DFT results

crystal & space group & system & lab value & theory & remark & V/N [A^3/atom] \\
\hline
δ-gallium oxide & - & at 4.5 GPa & Ga2O3 (C2/m) at ambient pressure: volume 10.44 Å³/atom (273 K, diffraction) & DFT-PBEsol & - & 9.8 \\
RbAgZnO$_{2}$ & I4mm, #107 & - & - & BLYP & - & 20.9 \\
Ti2Ni & I4/mmm & -1.2% biaxial strain in the (001) plane & unstrained Ti2Ni (Fd-3m): volume 14.94 Å³/atom (diffraction) & hybrid DFT (HSE06) & - & 14.3 \\
HfCu & Pmma & - & - & DFT (r2SCAN) & - & 16.6 \\
Zr$_{4}$AlGe & I422, #97 & - & - & DFT-PBEsol & - & 19.8 \\
Ga$_{4}$NAs$_{2}$Sb & I$\bar{4}$2m, #121 & at 0.5 GPa & - & MACE-MPA-0 (machine-learned potential) & - & 21.1 \\
potassium calcium bromide (KCaBr$_{3}$) & Cmcm, #63 & biaxial ε$_{∥}$ = -1.5%, (001) plane & - & PET-OMat-S (machine-learned potential) & - & 33.1 \\
HfGe2 & Cmcm & -3% biaxial strain in the (010) plane & unstrained HfGe2 (Cmcm): volume 18.03 Å³/atom (diffraction) & DFT (r2SCAN) & - & 17.2 \\
Ruddlesden-Popper strontium orthotitanate & - & - & volume 13.58 Å³/atom (diffraction) & mBEEF & - & 13.8 \\
TiAg$_{2}$Au & Fmmm, #69 & - & - & EAM (force field) & - & 17.3 \\
CaAlLaGa & F$\bar{4}$3m, #216 & - & - & LAK & - & 27.1 \\
La$_{2}$YSn & P4/mmm, #123 & - & - & DFT-PBEsol & - & 29.0 \\
Sn$_{3}$S$_{2}$Se$_{4}$ & P$\bar{3}$m1, #164 & - & - & r2SCAN+rVV10 & - & 25.2 \\
SrAgCuGe$_{2}$ & I$\bar{4}$m2, #119 & - & - & hybrid DFT (HSE06) & - & 20.3 \\
TiTaNb2N4 & P4mm & - & - & OFR2 & - & 10.4 \\
Au2GeS3 & Cc & - & - & vdW-DF-C09 & - & 21.3 \\
CdZn$_{3}$S$_{2}$Se$_{2}$ & Pm, #6 & - & - & DFT (r2SCAN) & - & 22.5 \\
MgSc2SnO6 & R3 & at 8 GPa & - & rigid-ion Morse (force field) & - & 11.1 \\
Au6AgPd & Cmmm & - & - & DFT-PBEsol & - & 16.6 \\
Be$_{2}$Zn$_{3}$SSe$_{4}$ & R3m, #160 & at 2 GPa & - & SevenNet-0 (machine-learned potential) & - & 19.9 \\
AgFeI$_{4}$ & I$\bar{4}$, #82 & - & - & AM05 & not the ground state & 36.8 \\
LaY$_{2}$Tl$_{3}$S$_{3}$TeSe$_{2}$ & Cm, #8 & - & - & hybrid DFT (HSE06) & - & 29.9 \\
AlB2-type NbB2 & P6/mmm & -0.8% biaxial strain in the (10-10) plane & - & rev-vdW-DF2 & - & 9.2 \\
Pt4Sb & I4/m & - & - & PET-MAD-S 1.6 (machine-learned potential) & - & 16.4 \\
CV$_{2}$ & P$\bar{3}$m1, #164 & -2.4% uniaxial strain parallel to [11$\bar{2}$0] & unstrained CV2 (Pbcn): volume 10.99 Å³/atom (diffraction) & DFT (LDA) & - & 10.2 \\
VWIrPt & Pmmm, #47 & - & - & DFT (r2SCAN) & - & 14.4 \\
NiCuSb$_{2}$ & P$\bar{3}$m1, #164 & biaxial ε$_{∥}$ = +1%, (11$\bar{2}$0) plane & unstrained NiCuSb2 (P-3m1): volume 18.26 Å³/atom (diffraction) & hybrid DFT (HSE06) & - & 18.5 \\
Y$_{2}$Pt$_{3}$PdAl$_{2}$ & P3m1, #156 & - & - & DFT (r2SCAN) & - & 18.7 \\
tungsten digermanide (WGe$_{2}$) & I4/mmm, #139 & +1% uniaxial strain parallel to [110] & - & DFT (r2SCAN) & - & 15.2 \\
In$_{4}$NPSb$_{2}$ & I$\bar{4}$, #82 & - & - & DFT-PBEsol & - & 26.2 \\
Sr$_{4}$SbBr$_{5}$ & C2/m, #12 & - & - & DFT (r2SCAN) & - & 38.7 \\
SnSTe & P6$_{3}$mc, #186 & +1% uniaxial strain parallel to [1$\bar{1}$00] & - & r2SCAN+D3(BJ) & - & 27.2 \\